First-principles data

GaAlN2 (No. 156)
functional: MACE-MPA-0 (machine-learned potential)
G_H: 105.4 GPa
Hill-averaged Young's modulus: 261.8 GPa
c11: 322.2 GPa
c12: 114.0 GPa
c13: 70.44 GPa
c33: 366.3 GPa

Zr2TaCo2Si3 (Cmc21)
functional: PET-OMat-S (machine-learned potential)
G_H: 101.1 GPa
Hill-averaged Young's modulus: 253.7 GPa
Voigt-Reuss-Hill Poisson ratio ν_VRH: 0.254
longitudinal wave speed c_L in a polycrystal: 6.253 km s⁻¹
transverse wave speed c_T in a polycrystalline solid: 3.590 km s⁻¹
elastic Debye temperature θ_D: 481.8 K

In2GaAlS6 (No. 187)
functional: SevenNet-0 (machine-learned potential)
G_H: 19.61 GPa
Hill-averaged Young's modulus: 53.90 GPa
c11: 92.55 GPa
c12: 71.64 GPa
c13: 52.11 GPa
c33: 108.0 GPa

Pt3Ag5 (Pm)
functional: EAM (force field)
G_H: 41.35 GPa
Hill-averaged Young's modulus: 112.5 GPa

perovskite KTO
functional: MACE-MPA-0 (machine-learned potential)
G_H: 112.1 GPa
Hill-averaged Young's modulus: 277.0 GPa
c11: 374.6 GPa
c12: 74.67 GPa
c44: 92.10 GPa
Voigt-Reuss-Hill Poisson ratio ν_VRH: 0.236
lab value: shear modulus = 124 GPa, Young's modulus = 316 GPa, C11 = 434.4 GPa (cubic perovskite, single crystal, Brillouin scattering), C12 = 103 GPa (cubic, single crystal, 298 K), C44 = 99 GPa (cubic perovskite, single crystal, Brillouin scattering), Poisson's ratio = 0.27

Nb2Zr2C3N (No. 166)
functional: PET-MAD-S 1.6 (machine-learned potential)
G_H: 146.4 GPa
Hill-averaged Young's modulus: 363.8 GPa
c11: 433.8 GPa
c12: 131.6 GPa
c13: 152.0 GPa
c33: 382.8 GPa

TiCrN2 (No. 25)
functional: SevenNet-l3i5 (machine-learned potential)
G_H: 141.9 GPa
Hill-averaged Young's modulus: 369.8 GPa
Voigt-Reuss-Hill Poisson ratio ν_VRH: 0.302
longitudinal wave speed c_L in a polycrystal: 9.149 km s⁻¹
transverse wave speed c_T in a polycrystalline solid: 4.868 km s⁻¹
elastic Debye temperature θ_D: 782.5 K

Sc2CaTiO6 (R3)
functional: SevenNet-l3i5 (machine-learned potential)
G_H: 66.89 GPa
Hill-averaged Young's modulus: 175.4 GPa
c11: 272.6 GPa
c12: 134.3 GPa
c13: 93.15 GPa
c33: 224.0 GPa